{"compound": "RePt3", "space_group": "P63/mmc", "method": "SevenNet-0 (machine-learned potential)", "remark": "without LO-TO splitting", "highest phonon wavenumber at q = 0 (without LO–TO splitting) [1/cm]": 153}
{"compound": "tetragonal Co₃LaPu₄", "space_group": "#140", "method": "r²SCAN", "remark": "doubtful", "calculated band gap Eg [eV]": 0.00}
{"compound": "rhombohedral CrH₆Mg", "space_group": "#148", "method": "OFR2", "remark": "doubtful: it includes the strain energy of another functional's geometry", "ΔEf [eV/atom]": 0.23}
{"compound": "orthorhombic MgSe₄TeZn₄", "space_group": "#44", "method": "r²SCAN", "CBM effective mass [m_0]": 0.14}
{"compound": "monoclinic C₂₄Cl₁₆N₂", "space_group": "#14", "method": "r2SCAN+D3(BJ)", "volumetric mass density [g/cm3]": 1.982, "mean nearest-neighbour distance [Å]": 1.505, "lattice parameter a [Å]": 17.82, "lattice constant b [Å]": 7.459, "c-axis length [Å]": 11.17, "cell angle beta (conventional cell) [deg]": 94.42}
{"compound": "RuAs4", "space_group": "C2221", "method": "r²SCAN", "CBM effective mass [m_0]": 0.41}
{"compound": "CS14", "space_group": "R-3m", "system": "+3% biaxial strain in the (0001) plane, other dimensions held", "method": "rVV10", "harmonic mean of the directional hole effective masses [m_0]": 2.787, "strain energy per atom [meV/atom]": 3.860, "average in-plane stress (tensile positive) [GPa]": 0.726}
{"compound": "Ag2O", "space_group": "Imma", "method": "SCAN", "remark": "doubtful: it includes the strain energy of another functional's geometry", "ΔEf [eV/atom]": -0.10, "experimental value": "Ag2O (Pn-3m): formation enthalpy -31 kJ/mol (298 K, Kubaschewski thermochemical tables)"}